{"formula": "Cu2MnSiS4", "sg": "Pmn21, No. 31", "xc": "HSE06 hybrid DFT", "calculated widest gap near the Fermi level [eV]": 2.408, "calculated gap between filled and empty levels [eV]": 2.408, "largest spin moment on one atom [μB]": 4.434, "measured": "ordered moment 4.1 μB (for Mn, give or take 0.1, at 2 K, by neutron diffraction, on a powder)"}
{"formula": "Mg4P6N12S", "sg": "I-43m, No. 217", "case": "Sb_Mg defect, substitution level 1/8", "xc": "r2SCAN meta-GGA", "calculated widest gap near the Fermi level [eV]": 1.804, "calculated gap between filled and empty levels [eV]": 0.000}
{"formula": "AgNCO", "sg": "P21/m", "xc": "CAM-B3LYP", "calculated widest gap near the Fermi level [eV]": 7.588, "calculated gap between filled and empty levels [eV]": 7.588}
{"formula": "SrTiO3", "sg": "Imma, No. 74", "xc": "HSE06 hybrid DFT", "calculated widest gap near the Fermi level [eV]": 3.382, "calculated gap between filled and empty levels [eV]": 3.382, "measured": "SrTiO3 (cubic perovskite, Pm-3m): band gap 3.25 eV"}
{"formula": "ordered Sn0.25Ge0.75O2", "sg": "C2, No. 5", "xc": "HSE06 hybrid DFT", "calculated widest gap near the Fermi level [eV]": 4.630, "calculated gap between filled and empty levels [eV]": 4.630}
{"formula": "SnSi5C6", "sg": "P-4m2, No. 115", "case": "v_C^{0} defect (site 2 of 3), supercell size: 48 atoms", "xc": "DFT (PBEsol)", "remark": "doubtful", "calculated widest gap near the Fermi level [eV]": 0.654}
{"formula": "cesium rubidium gold chloride CsRbAuCl", "sg": "R3m", "case": "K atom occupying a Rb lattice site, substituted fraction x = 1/7", "xc": "DD-RSH-CAM", "calculated widest gap near the Fermi level [eV]": 4.466, "calculated gap between filled and empty levels [eV]": 4.466}
{"formula": "ZnB2C8N8", "case": "v_C^{0} defect (site 1 of 2) in a sheet, supercell size: 19 atoms", "xc": "DFT (PBEsol)", "calculated widest gap near the Fermi level [eV]": 2.928, "calculated gap between filled and empty levels [eV]": 2.928}